Calculated properties

formula  space group  functional  remark  E$_{f}$ [eV per atom]  experimental value
tetragonal TiVGe$_{2}$  P4/mmm  LDA  -  -0.2  -
B2 TaMo  -  PBE  -  -0.2  -
rhombohedral Sc$_{2}$BAlN$_{4}$  R3m  PBEsol  -  -1.0  -
orthorhombic Cu$_{2}$SiO$_{3}$  Cmc2$_{1}$  r2SCAN  doubtful: it includes the strain energy of another functional's geometry  -1.6  -
hexagonal TaVCN  P$\bar{6}$m2  PBEsol  -  -0.7  -
tetragonal Ti$_{2}$VCN$_{2}$  I4mm  PET-OMat-S (machine-learned potential)  -  -1.3  -
cubic Li$_{4}$I$_{3}$Cl  Pm$\bar{3}$m  PBE  -  -1.4  -
TiTaRuAl  P4mm  PBEsol  -  -0.3  -
tetragonal Ga$_{4}$PAsSb$_{2}$  I$\bar{4}$2m  LDA  doubtful: it includes the strain energy of another functional's geometry  -0.2  -
hexagonal NaSnN  P6$_{3}$mc  PET-OMAD-S (machine-learned potential)  -  -0.2  -
tetragonal HfZrCSi  P4/mmm  r2SCAN  -  -0.5  -
trigonal InAl$_{2}$P$_{2}$N  P3m1  PBEsol  -  -0.4  -
tetragonal Sr$_{5}$CaN$_{2}$Bi$_{2}$  I4/mmm  PBEsol  -  -1.0  -
Ca4SO3  Pm-3m  PBEsol  -  -2.6  -
cubic K$_{4}$I$_{3}$Cl  Pm$\bar{3}$m  PBE  -  -1.7  -
hexagonal ZrWGe$_{2}$  P$\bar{6}$m2  PBE  doubtful: it includes the strain energy of another functional's geometry  0.0  -
zircon-type YAsO$_{4}$  -  PBE  -  -2.3  -
rhombohedral MgZnSe$_{2}$  R$\bar{3}$m  PBE  doubtful: it includes the strain energy of another functional's geometry  -0.8  -
tetragonal LiMg$_{2}$P$_{2}$  I4/mmm  r2SCAN  -  -0.5  -
tetragonal Sc$_{2}$AlIn$_{5}$  I4/mmm  PBEsol  -  -0.4  -
Li3In2  R-3m  PBEsol  -  -0.3  formation enthalpy = -130.5 kJ/mol (298 K, solution calorimetry in liquid tin)
cubic LaSc$_{3}$As$_{4}$  Pm$\bar{3}$m  PBEsol  -  -1.3  -
rhombohedral TaTiC  R3m  PET-OMat-S (machine-learned potential)  -  -0.6  -
cubic NbRh$_{3}$  Pm$\bar{3}$m  r2SCAN  doubtful: it includes the strain energy of another functional's geometry  -0.6  -
B2 RhMg  -  PET-OMAD-S (machine-learned potential)  -  -0.4  -
cubic Re$_{3}$Os  Pm$\bar{3}$n  WC  -  0.2  -
tetragonal TaSiAs  P4/nmm  PET-OMAD-S (machine-learned potential)  -  -0.6  -
hexagonal TaMoN$_{2}$  P$\bar{6}$m2  PBEsol  -  -0.9  -
NbZrN2  P-6m2  r2SCAN  -  -1.6  -
hexagonal HfTa$_{3}$B$_{8}$  P6/mmm  PET-OMAD-S (machine-learned potential)  -  -0.8  -
hexagonal VTaB$_{2}$  P$\bar{6}$m2  MACE-MPA-0 (machine-learned potential)  -  0.1  -
hexagonal V$_{2}$CN  P$\bar{6}$m2  PBEsol  -  -0.8  -